Computed values

We ran PBE on the neutral point defect Liᵢ in Ba₂ZrNbO₆ (space group #123) (30-atom simulation cell) and found that its maximum host-atom displacement Δr_max is 0.325 Å.

When Cd₂SeS (space group #115) is calculated with r²SCAN, the formation energy referenced to the F4̄3m phases of CdSe and CdS is 5.623 meV atom⁻¹.

When the (112̄0) face of InGaPAs (space group #160) (d_slab = 10.4 Å) is calculated with PBE, the mean distance to the closest neighbouring atom is 2.443 Å, the film thickness (nucleus to nucleus) is 8.825 Å and the min. internuclear distance is 2.341 Å.

We ran PBEsol on Pb substituting for Ag (site 3 of 3) in AgCuAl3 (space group P3m1) (1 in 9) and found that its ⟨d⟩ from the doped site to its 11 NNs is 3.115 Å and its relative change in mean atomic volume is 2.565 %.

When the (112̄0) face of MgSiO₃ ilmenite (d_slab = 9.4 Å) is calculated with PBEsol, the ionization potential (IP) is 6.7 eV.

When In₂SeS (space group #156) is calculated with HSE06@PBE, the calculated electronic band gap is 1.2 eV.

When MgSc₂N₂F₂ (space group #216) is calculated with SevenNet-0 (machine-learned potential), the enthalpy of formation is -2.3 eV/atom.

When Ba₂CaB₂O₆ (space group #12) is calculated with PBE+D3(BJ) (remark: doubtful: it includes the strain energy of another functional's geometry), the enthalpy of formation is -2.9 eV/atom.

When Zn₅S₂Se₂Te (space group #160) is calculated with PBE, the calculated minimum vertical band gap is 0.221 eV.

When the point defect Sn_Si in orthorhombic Ba₂SiO₄ (space group #62) (substituted fraction x = 1/4) is calculated with PBEsol, the a-axis length is 7.544 Å, the cell parameter along the b axis is 5.888 Å, the c is 10.36 Å, the ⟨d⟩ from the doped site to its 4 NNs is 1.946 Å and the relative change in mean atomic volume is 5.181 %.

When the point defect Br_S in wurtzite ZnS (substituted fraction x = 1/18) is calculated with PBEsol, the calculated largest spacing between adjacent energy levels near the Fermi level is 2.028 eV and the calculated energy gap between occupied and unoccupied states is 0.000 eV. Measurements on undoped ZnS (2H, P63mc) find a band gap of 3.91 eV (2 K, gap at Gamma).

When the neutral point defect S_W in a sheet of WMoS₄ (36-site supercell, all Δμ = 0 relative to the elemental phases) is calculated with PET-MAD-S 1.6 (machine-learned potential), the E_form is 5.8 eV.

We ran PET-OMat-S (machine-learned potential) on the point defect Sb_Si in Mg₂SnSiN₄ (space group #82) (substituted fraction x = 1/4) and found that its ΔE_sub is 4.3 eV.

We ran SCAN on the point defect Pd_Au in YAu₄Ag (space group #216) (substituted fraction x = 1/16) and found that its mean density of states in a window of roughly ±0.4 eV centred on EF is 0.433 states/eV per atom.

We ran r²SCAN on the (001) surface of rock-salt MgS (space group Fm-3m) (15.5 Å film) (remark: doubtful: it includes the strain energy of another functional's geometry) and found that its surface formation energy is 0.5 J/m2.

We ran PBE on the (0 1 0) face of AgCuO₂ (space group #12) (d_slab = 5.7 Å) and found that its work function φ is 5.8 eV.

We ran LDA on a sheet of Bi₂InSbTe₆ (space group #6) (1L) (remark: doubtful) and found that its ionization potential (IP) is 5.3 eV.

We ran LDA on the (1 0 0) face of InAlP₂ (space group #115) (d_slab = 6.0 Å) and found that its electron affinity (EA) is 5.1 eV.

We ran r²SCAN on the (101̄0) face of wurtzite SiGe (space group #186) (slab thickness 13.5 Å, H-passivated) and found that its surface formation energy with respect to the bulk and H₂ molecules is 0.222 J/m2.

We ran r²SCAN on C substituting for N (site 2 of 2) in ScAl5N6 (space group C2/m) (1 in 18) and found that its a-axis length is 5.067 Å, its cell parameter along the b axis is 8.793 Å, its c is 5.072 Å, its ⟨d⟩ from the doped site to its 6 NNs is 2.085 Å and its relative change in mean atomic volume is 0.882 %.

We ran MS2 on L12 HfIr₃ and found that its mean density of states in a window of roughly ±0.4 eV centred on EF is 0.731 states/eV per atom.

We ran HSE06 on a neutral O vacancy (next to 1 Nb) in NbPO5 (space group P4/nmm) (28-atom cell) and found that its calculated largest spacing between adjacent energy levels near the Fermi level is 3.368 eV, its calculated energy gap between occupied and unoccupied states is 1.154 eV, its cell spin magnetic moment is 2 Bohr magnetons and its largest local spin magnetic moment μ_spin is 1.269 Bohr magnetons.

When the neutral point defect Cᵢ in monoclinic BaBiO₃ (space group #12) (30-site supercell, all Δμ = 0 relative to the elemental phases) is calculated with r²SCAN (remark: doubtful: it includes the strain energy of another functional's geometry), the E_form is 0.9 eV.

We ran LDA on the (0 0 1) face of PdAuSn₆Bi₂ (space group #3) (d_slab = 11.7 Å) (remark: doubtful: it includes the strain energy of another functional's geometry) and found that its surface formation energy is 0.6 J/m2.

We ran PBE on Sr₄HfZrTi₂O₁₂ (space group #139) and found that its atomic volume is 13 Å3/atom.

When bcc Na is calculated with r²SCAN, the polycrystalline Poisson's ratio ν (Hill average) is 0.334. In the lab, it shows a Poisson's ratio of 0.315 (bcc, 90 K).

When HfSn2SiO8 (space group P-1) is calculated with r²SCAN (remark: doubtful: it includes the strain energy of another functional's geometry), the enthalpy of formation is -2.5 eV/atom.

We ran SCAN on rock-salt ZnTe (space group Fm-3m) and found that its calculated electronic band gap is 0.0 eV. Experimentally, ZnTe (sphalerite, F-43m) has a band gap of 2.25 eV (at Γ).

We ran rVV10 on C (space group #69) (remark: doubtful) and found that its c is 6.744 Å. When it is measured, a = 2.456, b = 4.254, c = 6.696 Å (diffraction, on the paper's own axes).

We ran PBE on the (112̄0) face of GaAlNP (space group #156) (d_slab = 7.0 Å) and found that its surface formation energy is 0.3 J/m2.

When the (0 0 1) face of Fe₂As (space group #129) (d_slab = 11.6 Å) is calculated with r²SCAN, the net magnetic moment μ is 1.7 μ_B/atom.

We ran r²SCAN on SnSSe (space group #11) and found that its calculated minimum vertical band gap is 1.173 eV.